compound & space group & system & theory & mean atomic volume [A^3/atom] & expt. \\
\hline
In4GaAlAs6 & Cm & at 4 GPa & DFT-LDA & 24.3 & - \\
GeAs2S2Te2 & Imm2 & under 1 GPa pressure & r2SCAN meta-GGA & 24.6 & - \\
Ni3Ag3Sn2 & Pm & - & PET-OMat-S (machine-learned potential) & 16.1 & - \\
GaAl2N3 & Cm & ordering with Cm symmetry, 44% of pairs unlike & DFT (PBE) & 11.0 & - \\
ordered Hf0.5Zr0.5O2 & P21/c & - & SevenNet-l3i5 (machine-learned potential) & 13.0 & - \\
CuAu-I-type GaAs0.5Sb0.5 & - & - & vdW-DF-cx & 26.5 & - \\
ZB InAs & - & under uniaxial strain of +1.5% in the [111] direction & DFT-LDA & 27.6 & unstrained InAs (F-43m): volume = 27.79 Å³/atom (diffraction) \\
ordered Si0.5Ge0.5 & Amm2 & biaxially strained by +2.4% in the (100) plane & PET-MAD-S 1.6 (machine-learned potential) & 22.2 & - \\